{"formula": "AgIn₂S₃Cl", "sg": "R3̄m", "xc": "DFT (r2SCAN)", "electronic permittivity by r2SCAN": 5.98}
{"formula": "Re₂RuAl₂", "sg": "I4/mmm", "xc": "DFT (r2SCAN)", "bulk modulus [GPa]": 247}
{"formula": "Eu₃Sn", "sg": "Pm3̄m", "xc": "DFT (r2SCAN)", "net magnetic moment [μB/atom]": 5.5}
{"formula": "Na₂In₃", "sg": "P4₁32", "xc": "DFT (r2SCAN)", "volume [Å³/atom]": 29}
{"formula": "BiAsI₂Br₄", "sg": "P1̄", "xc": "r2SCAN+D4", "volume [Å³/atom]": 37}
{"formula": "Cs₃CuO₃", "sg": "Imm2", "xc": "DFT (r2SCAN)", "largest atomic moment [μB]": 0.76, "magnetisation [T]": 0.00, "lead of parallel spins over the best other order [meV per magnetic atom]": -1}
{"formula": "BaMnCoP₂", "sg": "P4/mmm", "xc": "DFT (r2SCAN)", "remark": "the magnetic order is undecided", "net magnetic moment [μB/atom]": 0.0}
{"formula": "NaAlPoTe", "sg": "I212121", "xc": "HSEsol", "volume [Å³/atom]": 34}
{"formula": "L12 PdCu3", "sg": "Pm-3m", "lab value": "volume = 12.56 Å³/atom (diffraction)", "xc": "DFT (r2SCAN)", "volume [Å³/atom]": 12}
{"formula": "BaLu2ThO6", "sg": "Pmc21", "xc": "hybrid DFT (HSE06)", "net magnetic moment [μB/atom]": 0.0}
{"formula": "cubic perovskite BaThO₃", "xc": "DFT (r2SCAN)", "net magnetic moment [μB/atom]": 0.0}
{"formula": "Rb3NiF6", "sg": "I4/m", "xc": "r2SCAN+U", "largest atomic moment [μB]": 2.22, "magnetisation [T]": 0.20}
{"formula": "ErAl₃C₃", "sg": "P6₃/mmc", "xc": "DFT (r2SCAN)", "bulk modulus [GPa]": 172}
{"formula": "Co₅NiPt₂", "sg": "Amm2", "xc": "DFT (r2SCAN)", "volume [Å³/atom]": 12}
{"formula": "CoCl₂", "sg": "Fd3̄m", "lab value": "CoCl2 (R-3m): volume = 21.09 Å³/atom (diffraction)", "xc": "r2SCAN+U", "volume [Å³/atom]": 21}
{"formula": "Hf₂WCoB₄", "sg": "Immm", "xc": "DFT (PBE)", "net magnetic moment [μB/atom]": 0.0}